DFT results

compound  symmetry  case  theory  remark  result  experimental value
cuprite-type Ag2O  -  +2.4% shear, axes [001] and [110]  DFT (PBEsol)  -  frequency of the lowest Γ-point optical mode (negative values denote imaginary frequencies) 41.96 cm^-1  -
zirconium silicide Zr2Si  No. 140  -  DFT (PBEsol)  -  unit-cell parameter a 6.559 Å; c lattice constant 5.264 Å; calculated density 6.174 g/cc; ⟨dNN⟩ 2.745 Å; distance from zirconium to the closest atom in its first coordination shell 2.801 Å; maximum distance from Zr to its first-shell neighbors 3.496 Å  a = 6.568 Å (CuAl2 type), density 5.96 g/cm³ (C16 tetragonal)
tin antimonide SnSb  No. 194  -  rSCAN  -  volume per atom 29.3 Å³/atom  SnSb (Fm-3m): volume 28.79 Å³/atom (diffraction)
intermetallic FePd  No. 221  -  DFT (PBEsol)  not the ground state  unit-cell parameter a 3.000 Å; calculated density 9.979 g/cc; ⟨dNN⟩ 2.598 Å  -
ScAlN2  R-3m  +1% biaxial strain in the (10-10) plane  r2SCAN+rVV10  doubtful  average electron effective mass 0.39 m0  -
cristobalite-like BPO4  -  -0.8% (001) biaxial strain  DFT (PBEsol)  -  average electron effective mass 0.57 m0  -
europium iridium germanide EuIr2Ge2  No. 139  -  SevenNet-0 (machine-learned potential)  -  volume per atom 18.9 Å³/atom  -
ordered W0.125Mo0.875N  No. 156  -  DFT (PBEsol)  -  DOS within ~0.4 eV of EF 0.399 states/eV per atom  -
gold bismuth sulfide AuBiS4  No. 10  -  SevenNet-l3i5 (machine-learned potential)  -  enthalpy of formation -0.09 eV/atom  -
tetragonal CaTiO3  I4/mcm  +1% biaxial strain in the (001) plane  PET-MAD-S 1.6 (machine-learned potential)  -  volume per atom 11.3 Å³/atom  unstrained CaTiO3 (I4/mcm): volume 11.76 Å³/atom (298 K, diffraction)
CsSnI2Br perovskite  P4/mmm  Pmmm order  DFT (r2SCAN)  -  energy relative to the ordered P4/mmm structure 0.010 meV/atom  -
Lu2Bi2AsCl  No. 156  2 GPa  LDA+SOC  -  DOS within ~0.4 eV of EF 0.663 states/eV per atom  -